[r2SCAN] cobalt rhodium arsenide (Co3RhAs4) (Pm): net magnetic moment = 0.2 μB per atom
[HSE06] SrLa7Cu4Sn4O24 (Pm): calculated least direct gap = 0.50 eV
[r²SCAN+rVV10] AlP3N3Cl9 (Pmn2_1): volume = 23 Å³ per atom [lab value: volume = 23.64 Å³/atom (100 K, diffraction)]
[r2SCAN] CaSeO4 (calcium selenate) (Cmcm): electron mass (along c) = 0.58 m_e, electron mass (along b) = 0.59 m_e, electron mass (along a) = 0.68 m_e
[r2SCAN] titanium vanadium gold nitride (TiV2AuN) (P4/mmm): interband ε2 (3 eV) = 15, interband ε2 (5 eV) = 7.5
[r²SCAN+rVV10] intermetallic Ho6MnBi2 (P-62m): bulk modulus = 60 GPa
[r²SCAN+U] Ba2Fe2AlF11 (P32): net magnetic moment = 0.2 μB per atom
[r2SCAN] intermetallic Sr2Ni2Ir (Immm): states at the Fermi level = 0.57 per eV per atom
[HSE06] sodium strontium indium arsenide (NaSrInAs2) (C2/m): calculated band gap = 0.8 eV
[r2SCAN] lautarite calcium iodate (P2_1/c): nearest neighbours (I–O) = 1.80 Å, nearest neighbours (Ca–O) = 2.35 Å
[r²SCAN+rVV10] CsDyZnS3 (Cmcm): mean Bader basin volume (Cs) = 36.4 Å³, mean Bader basin volume (Dy) = 15.3 Å³, mean Bader basin volume (Zn) = 12.9 Å³, mean Bader basin volume (S) = 31.7 Å³
[r²SCAN+rVV10] Ta2PtTe6 (C2/m): elastic constant (C44) = 28.1 GPa, elastic constant (C55) = 27.6 GPa, elastic constant (C66) = 18.4 GPa, elastic constant (C15) = 8.4 GPa, elastic constant (C25) = 11.4 GPa, elastic constant (C35) = 17.7 GPa
[r2SCAN] Y3Co7B2 (R-3m): net magnetic moment = 0.0 μB per atom
[r2SCAN] CaY5Zn6 (Cmmm): plasma frequency = 3.77 eV, rms Fermi velocity = 4.16 ×10⁵ m/s, resistivity times mean free path = 15.1 ×10⁻¹⁶ Ω m², lowest plasma frequency = 3.35 eV, highest plasma frequency = 3.98 eV, resistivity times mean free path along best axis = 13.6 ×10⁻¹⁶ Ω m²
[r²SCAN+U shifted to the HSE06 gap] barium nickel fluoride (Ba2NiF6) (I4/mmm): refractive index at 589 nm (across c) = 1.60, refractive index at 589 nm (along c) = 1.59
[r²SCAN+rVV10] intermetallic Ba8RhPt3 (R-3m): formation energy = -0.5 eV per atom